Computed values

Formula	Symmetry	Case	Functional	Remark	Result	observed
scandium copper telluride (ScCuTe2)	P3m1, trigonal	-	MACE-MPA-0 (machine-learned potential)	-	wavenumber of the lowest-lying optical phonon at the Brillouin zone centre (negative if imaginary) 68.05 cm-1	-
Al4PAs2Sb	P-42m	neutral As-on-Sb antisite, 64-atom cell, from the pure elements	PET-MAD-S 1.6+D3(BJ) (machine-learned potential)	-	defect formation enthalpy ΔHf -1.03 eV	-
ordered Al0.5In0.5GaZnO4	Pm, monoclinic	-	GGA-PBE	doubtful	hole effective mass mh* harmonically averaged over directions 1.192 m_0	-
iron cobalt oxide (FeCoO4)	P2/m, monoclinic	two-dimensional structure, thickness 1 layer	PBE+D3(BJ)	-	energy of cleavage 0.28 J m-2	-
ordered Cd0.5Hg0.5Se0.5Te0.5(11-20) slab	R3m, rhombohedral	8.9 Å thick	HSE06+D3(BJ)	-	ionization potential (IP) 5.75 eV	-
tin silicide (SnSi5)	P3m1, trigonal	As_Si center (site 2 of 5), 1 out of 20	DFT-LDA	-	substitutional energy 0.34 eV	-
In2GaP2Sb(11-20) slab	P3m1, trigonal	8.5 Å thick	GGA-PBEsol	-	conduction band minimum below the vacuum level 3.86 eV	-
orthorhombic lithium selenoindate(010) slab	-	8.6 Å thick	PBE+D3	doubtful: it includes the strain energy of another functional's geometry	surface formation energy 0.50 J m-2	-
Janus SnSSe	P3m1	sheet, 1 layer	HSE06@PBE	doubtful	ionization potential (IP) 6.77 eV	-
HfTi3O8	C222	-	r2SCAN meta-GGA	-	cell length a 5.415 angstrom; unit-cell edge length b 9.851 angstrom; cell parameter along the c axis 5.422 angstrom	-
SnSi4C3Ge2	Cm	neutral C-on-Ge antisite (3-fold site), 30-atom cell, from the pure elements	PET-OMAD-S (machine-learned potential)	-	defect formation enthalpy ΔHf -0.52 eV	-
rock-salt NaBr	Fm-3m	(110) surface, 4.2 Å film	HSE06 hybrid DFT	-	calculated smallest valence-to-conduction band gap at the same k-point 5.035 eV	bulk NaBr (rock-salt, Fm-3m): band gap = 7.5 eV (approximate)
Pd2Si	Pnma	Au substituting for Pd (4-fold site), 1 in 16	GGA-PBE	doubtful: it includes the strain energy of another functional's geometry	substitutional energy 1.32 eV	-
InBi	P4/nmm	(001) surface, 5.0 Å film	GGA-PBE	-	electron work function 4.50 eV	-
ordered Sc0.6Al0.4N(010) slab	Immm, orthorhombic	4.4 Å thick	GGA-PBE	-	mean nearest-neighbour (NN) spacing 2.090 angstrom; slab thickness d between the centres of the outermost atoms 2.362 angstrom; shortest interatomic distance d_min 2.021 angstrom	-
GeSb2Se4	-	neutral Se_Ge center in a sheet, 28-atom supercell	r2SCAN meta-GGA	doubtful	conduction band minimum below the vacuum level 4.53 eV	-
RuCo2NiSi8	P4/mmm	-	GGA-PBEsol	-	cell length a 5.359 angstrom; cell parameter along the c axis 5.507 angstrom	-
K2GeF6	P-3	neutral K vacancy, 27-atom cell, from the pure elements	SevenNet-0+D3(BJ) (machine-learned potential)	-	defect formation enthalpy ΔHf 5.91 eV	-
ordered Mg0.25Zn0.75F2	Immm, orthorhombic	-	GGA-PBEsol	-	volumetric mass density 4.492 g/cc; mean nearest-neighbour (NN) spacing 2.007 angstrom; cell length a 6.238 angstrom; unit-cell edge length b 6.637 angstrom; cell parameter along the c axis 6.650 angstrom; average bond length from Zn to its 6 closest atoms 2.038 angstrom	-
rock-salt NaCl(110) slab	Fm-3m, cubic	11.9 Å thick	GGA-PBE	-	conduction band minimum below the vacuum level 1.97 eV	NaCl (Fm-3m): electron affinity = 0.5 eV (single crystal, from Ag vacuum threshold minus Ag contact barrier, internal photoemission threshold)
KLiTaNbO6	R3	-	GGA-PBEsol	doubtful: the cell and its end members may not have kept one structure	excess enthalpy over a mechanical mixture of R3 KLiTa2O6 and R3 KLiNb2O6 0.058 meV/atom	-
ordered CuGa0.5In0.5O2	P-3m1, trigonal	neutral V_Ga center, 32-atom supercell	DFT-LDA	-	M_tot per cell 3 μB; maximum site-projected spin moment 0.269 μB	-
barium iridium oxide (Ba2IrO4)	I4/mmm, tetragonal	-	DFT-LDA	-	volume per atom 14.6 Å3/atom	-
LiAg intermetallic	P6_3/mmc, hexagonal	(10-10) slab, 5.1 Å thick	GGA-PBEsol	-	electronic density of states near the Fermi level (within about 0.2 eV) 0.331 states/eV per atom	-
SnGe2Si9	P31m, trigonal	-	r2SCAN meta-GGA	-	K0 86 GPa	-
ordered In0.25Ga0.25Al0.5N	Pm, monoclinic	-	LAK	-	excess enthalpy over a mechanical mixture of Pmn21 GaAlN2 and Pmn21 InAlN2 23.86 meV/atom	-
BiSbTe4(010) slab	C2/m, monoclinic	6.9 Å thick	GGA-PBEsol	-	electron work function 4.68 eV	-
Li2HCl	R-3m, rhombohedral	-	GGA-PBEsol	-	volume per atom 12.7 Å3/atom	-
perovskite caesium cadmium fluoride	-	-	GGA-PBEsol	-	cell length a 4.463 angstrom	a = 4.465 Å (295 K, X-ray diffraction)
Sc4O3S3	R32, rhombohedral	-	GGA-PBE	-	hole effective mass mh* harmonically averaged over directions 0.661 m_0; arithmetic mean of the Voigt and Reuss shear moduli 46.84 GPa; Hill-averaged Young's modulus 123.7 GPa; C11 182.7 GPa; C12 100.4 GPa; C13 76.11 GPa	-
ScInO3	R3c	(11-20) surface, 10.8 Å film	GGA-PBE	-	ionization potential (IP) 6.57 eV	-
MoAl12 intermetallic	Im-3, cubic	neutral Mo_Al center, 26-atom host supercell, Al-rich regime	PET-OMAD-S (machine-learned potential)	-	defect formation enthalpy ΔHf 1.67 eV	-